Computed values

According to r²SCAN, TiGe₄O₁₀ (P1̄, #2) has a shear modulus of 141 GPa and a modulus of elasticity of 355 GPa.
According to r²SCAN+U, Gd₃CuO₆ (P1̄, #2) (temperature: 300) has a four-phonon scattering fraction for heat-carrying modes at 300 K from the Boltzmann transport equation with r2SCAN+U of 15.0 % and a Λ50 (r2SCAN+U phonon BTE, 300 K) of 18.5 nm.
At the r²SCAN level, Mg₂HgTe₃ (Cc, #9) shows a mass per unit volume of 5.11 g cm⁻³, an E_compound − E_competing phases of 11 meV atom⁻¹ and an atomization energy per atom of 2.54 eV/atom.
At the r²SCAN+rVV10 level, Er6Ga2Al (Immm) shows an E_form of -0.49 eV/atom.
According to r²SCAN+rVV10, CuAsSe (Pnma, #62) has a shear modulus of 27 GPa and a modulus of elasticity of 71 GPa.
At the an independent-particle absorption spectrum (r²SCAN, shifted to HSE06's gap) level, Zn₈Te₇S (F4̄3m, #216) shows a threshold energy hν for an absorption coefficient of 1 per micron of 1.77 eV, a Δn(ω→0) in the IPA of 0.000, a spread of the absorption onset energy E_onset between polarisations of 0.00 eV, a static refractive index in the independent-particle approximation of 2.68, an electronic contribution to the relative permittivity at the independent-particle level of 7.18 and a maximum theoretical power conversion efficiency (PCE) of a solar absorber layer 100 nm thick of 8.5 %.
At the r²SCAN+rVV10 level, BaSn2Bi (P4/mmm) shows an average volume per atom of 31.2 Å³ per atom.
At the r²SCAN level, Heusler Ni2HfAl (Fm-3m) shows a shear modulus of 50 GPa and a modulus of elasticity of 136 GPa.
At the r²SCAN+U level, NaGaW₂O₈ (C2/c, #15) shows a calculated smallest direct gap of 3.85 eV.
At the r²SCAN level, Zn2GaO2N (Cmc21) shows a shear modulus of 63 GPa and a modulus of elasticity of 167 GPa.
At the r²SCAN level, Th₅GeAs₄ (Immm, #71) shows a shear modulus of 53 GPa and a modulus of elasticity of 136 GPa.
At the r²SCAN level, Mo₂Si (Fddd, #70) shows a shear modulus of 149 GPa and a modulus of elasticity of 375 GPa.
At the r²SCAN+rVV10 level, Nb₆MoRu (1 0 5) (I4/mmm, #139) shows a surface energy σ of 3.18 J/m^2.
At the r²SCAN level, TaFeP (Pnma, #62) shows a principal plasma energy ratio ħω_p,mid/ħω_p,max of 0.87, a solar absorption efficiency of a flat surface of 44 %, a daylight transmittance at a film thickness of 200 nm of 0.00 %, a −ε1/ε2 at 555 nm of 0.00, a reflectance R at λ = 555 nm of 54 % and a reflectance difference between polarizations at 555 nm of 5 points.
According to r²SCAN+U, RaMn2O(PO4)2 (C2) has a mass per unit volume of 4.67 g cm⁻³ and an E_compound − E_competing phases of 26 meV atom⁻¹.
According to HSE, wurtz-stannite Ag₂CdGeS₄ has a lattice thermal conductivity along the most conductive direction at 300 K from the Boltzmann transport equation with HSE06 of 1.29 W/m·K and an increase in lattice thermal conductivity on isotopic purification at 300 K (HSE06) of 0.69 %.
According to Boltzmann equation in r²SCAN, with Cd's mass set to 65.4, Mg₂HgCdS₄ (I4̄2m, #121) (temperature: 300, mass of: Cd, mass: 65.4) has a relative coherence contribution to the lattice thermal conductivity at 300 K (BTE, r2SCAN, one element's mass changed) of 4.00 %, a Γ_4ph/Γ_total of heat-carrying phonons at 300 K (r2SCAN, BTE, mass of one element changed) of 27.0 %, a mean free path above which phonons carry half of the heat at 300 K (Boltzmann transport equation, r²SCAN, altered mass for one element) of 17.2 nm, an a-axis lattice thermal conductivity κ_lat at 300 K with mass substitution on one element (r2SCAN, phonon BTE) of 4.26 W/m·K, a κl,b (300 K, BTE, r2SCAN, mass substitution on one element) of 4.26 W/m·K and a phonon thermal conductivity in the c direction at 300 K from the BTE with r2SCAN force constants and one element assigned a different mass of 2.17 W/m·K.
According to r²SCAN, Mn₄Co₃ (I4/mmm, #139) has a net spin moment of 0.00 Bohr magnetons per atom.
At the Eliashberg theory (on r²SCAN's linear response, with PBEsol's spin-orbit correction) level, Th₂SiS (I4₁/amd, #141) shows a r2SCAN electronic specific heat coefficient γ, including any spin-orbit correction of 8.23 mJ/(mol K²), a superconducting transition temperature from anisotropic Eliashberg theory in r2SCAN, including any correction for spin-orbit coupling of 0.2 K, a λ of 0.38, a superconducting critical temperature Tc from the isotropic Eliashberg equations of 0.0 K, a r2SCAN λ⟨ω²⟩ with spin-orbit correction where applied of 151 meV² and a r2SCAN logarithmically averaged phonon energy ħω_log, with the spin-orbit coupling correction if any of 14.2 meV.
According to r²SCAN+U, A-site-ordered perovskite NdCu₃Fe₄O₁₂ has an average volume per atom of 10.2 Å³ per atom. In experiments on it, the volume is 9.92 Å³/atom (300 K, diffraction).
At the r²SCAN level, Ge₅Te₆ (C2/c, #15) (spin-restricted) shows an average volume per atom of 31.9 Å³ per atom.
According to r²SCAN, Sr4Ti3O10 (I4/mmm) has a mass per unit volume of 5.06 g cm⁻³, an E_compound − E_competing phases of -1 meV atom⁻¹ and an atomization energy per atom of 6.33 eV/atom.
According to GGA-PBEsol, TiWCu (0 0 1) (P4/nmm, #129) has a surface energy σ of 2.24 J/m^2.
At the HSE level, YPO₄ (P2₁/c, #14) shows a calculated band gap Eg of 7.62 eV. Experiment gives YPO4 (I41/amd) an optical gap of 8.55 eV (powder, 7 K, exciton peak in VUV luminescence excitation spectrum).
According to HSE, InSI (I4₁/a, #88) has a calculated smallest direct gap of 2.86 eV, a calculated SOC-corrected band gap of 2.65 eV, a mass per unit volume of 3.72 g cm⁻³ and an E_compound − E_competing phases of -20 meV atom⁻¹. As measured, InSI (tetragonal) has a density of 4.11 g/cm³ (experimental density, not X-ray).
At the r²SCAN level, Li₄CuGa₃ (P4̄m2, #115) shows a net spin moment of 0.00 Bohr magnetons per atom.
According to r²SCAN, GdZrB₄ (0001) (P6/mmm, #191) has a surface energy σ of 2.48 J/m^2.
According to r²SCAN, La5As4Br (I4/m) has a r2SCAN λ⟨ω²⟩ with spin-orbit correction where applied of 56 meV² and a r2SCAN logarithmically averaged phonon energy ħω_log, with the spin-orbit coupling correction if any of 14.6 meV.
At the r²SCAN level, Ca₃Pt₄Zn₇ (C2/m, #12) shows an average volume per atom of 18.1 Å³ per atom.
According to r²SCAN, FeAl₃Si₂ (1 0 0) (I4cm, #108) (spin-restricted) has a surface energy σ of 1.40 J/m^2.
At the r²SCAN level, Ca₂HgTl (Amm2, #38) shows a transport spin polarization (negative if minority spins dominate) of 0.00 %, a smallest principal plasma frequency of 1.93 eV, a largest plasma energy ħω_p along any direction of 5.25 eV, an electron mean free path–resistivity product λρ_0 of 22.5 10⁻¹⁶ Ω m², a ρλ figure of merit along the optimum axis of 12.2 10⁻¹⁶ Ω m² and a resistivity × electron MFP, worst axis of 64.5 10⁻¹⁶ Ω m².
According to GGA-PBEsol, HgCd2 (I4/mmm) has a shear modulus of 13 GPa and a modulus of elasticity of 35 GPa.